First-principles data

Calculations on Pb3Hg3S3TeSe2 (P31m, #157) with PBEsol yield a density of 7.044 g/cm³, a mean distance to the nearest neighbour of 2.682 Å, a lattice constant a of 7.288 Å, a lattice constant c of 8.226 Å and a mean distance from the Pb site to its 4 nearest neighbours of 2.969 Å. With PBEsol, we obtain for NbMoN2 (P3m1) (at 4 GPa) a lattice constant a of 3.063 Å, a lattice constant c of 5.952 Å, a density of 7.447 g/cm³, a mean distance to the nearest neighbour of 1.946 Å, a shortest distance from N to its first shell of neighbours of 1.925 Å and a longest distance from N to its first shell of neighbours of 2.061 Å. Calculations on Pb2ZrTiO6 (P4mm) (+1% uniaxial strain along [110]) with PBE (remark: doubtful) yield a shortest distance from Zr to its first shell of neighbours of 1.962 Å. As measured, Nb3Sn (Pm-3n) has a volume of 18.33 Å³/atom (diffraction). With PET-OMAD-S (machine-learned potential), we obtain for Nb3Sn (P63/mmc, #194) a volume of 18 Å³ per atom. Calculations on RbNdTe2 (R-3m, #166) with PBEsol yield a formation energy of -1.3 eV per atom. In experiments on Al0.75Ga0.25N (alloy, wurtzite, P63mc), the band gap is 5.25 eV (film, 300 K, deep-UV photoluminescence). With HSE06, we obtain for GaAl3N4 (P-43m) (at 12 GPa) a calculated smallest direct gap of 4.709 eV. Calculations on Cd3ZnSe4 (P-43m, #215) (constrained to the Cd3ZnS4 lattice) with HSE06@PBE yield a calculated smallest direct gap of 1.852 eV. When unstrained FeCoPtNi (alloy, Fm-3m) is measured, the saturation moment per atom is 1.452 μB (50 K, isothermal magnetization). Calculations on FeCoPtNi (Pmmm) (+1.6% biaxial strain in the (010) plane) with optB88-vdW yield a magnetic moment of 1.4 μB per atom.